Simulation summary

VNiAs [P-62m, hexagonal] was studied in r²SCAN, where its volume equals 13.2 Å³/atom.
Within r²SCAN, MgFeP [P-62m, hexagonal] is found to have a volume of 14.1 Å³/atom.
Within PBE, Pd3Sn7Sb2 [P3m1, trigonal] is found to have a volume of 25.2 Å³/atom.
Ba5H2Se3F10 [P1, triclinic] was studied in r²SCAN+rVV10, where its volume equals 18.1 Å³/atom.
KSb(PO4)2 [C2/m, monoclinic] was studied in r²SCAN, where its volume equals 14.3 Å³/atom.
Within r²SCAN, CsCo2F7 [P4/mbm, tetragonal] is found to have a volume of 14.8 Å³/atom.
Ca3Mn2B10 [P2/m, monoclinic] was studied in r²SCAN, where its volume equals 10.3 Å³/atom.
Within r²SCAN, barium titanium oxide [C2221, orthorhombic] is found to have a volume of 13.7 Å³/atom. Measurements on BaTiO3 (R3m) find a volume of 12.84 Å³/atom (diffraction).
rock-salt yttrium monoantimonide [Fm-3m, cubic] was studied in HSE06, where its volume equals 29.7 Å³/atom. When YSb (Fm-3m) is measured, the volume is 29.28 Å³/atom (diffraction).
Np2Ru2Sn [P4/mbm] was studied in PBE, where its volume equals 20.2 Å³/atom.
Rh2MoO6 [P42/mnm, tetragonal] was studied in PBE, where its volume equals 10.9 Å³/atom. As measured, it has a volume of 10.68 Å³/atom (diffraction).
Within r²SCAN+rVV10, NaRuBrF5 [P-1, triclinic] is found to have a volume of 16.3 Å³/atom.
Within r²SCAN+rVV10, Rb2CeO3 [C2/m, monoclinic] is found to have a volume of 18.9 Å³/atom.
Within r²SCAN, LiYTl [P63/mmc] is found to have a volume of 23.7 Å³/atom.
HfNi4Cd [F-43m, cubic] was studied in r²SCAN, where its volume equals 13.1 Å³/atom.
Within r²SCAN+D4, TaAsF8 [P1, triclinic] is found to have a volume of 14.9 Å³/atom.
Na2Al2O(BO3)2 [P312, trigonal] was studied in r²SCAN, where its volume equals 11.8 Å³/atom. In experiments on Na2Al2O(BO3)2 (P-31c), the volume is 11.78 Å³/atom (diffraction).
Within r²SCAN, Cr2ReSi6 [I4/mmm, tetragonal] is found to have a volume of 12.1 Å³/atom.
Within r²SCAN, NpTi2O6 [C2/m, monoclinic] is found to have a volume of 12.4 Å³/atom.
Nb3Mn8Al [P3m1, trigonal] was studied in r²SCAN, where its volume equals 14.0 Å³/atom.
TlAgSe [P4/nmm, tetragonal] was studied in r²SCANh, where its volume equals 25.9 Å³/atom. When TlAgSe (Pnma) is measured, the volume is 25.11 Å³/atom (diffraction).
PtTe [R-3m, rhombohedral] was studied in r²SCAN+D4, where its volume equals 23.0 Å³/atom. Experiment gives PtTe (R-3m) a volume of 22.65 Å³/atom (diffraction).
KNaS [Pnma, orthorhombic] was studied in r²SCAN+rVV10, where its volume equals 24.5 Å³/atom.
EuVN2 [R-3m, rhombohedral] was studied in PBE, where its volume equals 11.6 Å³/atom.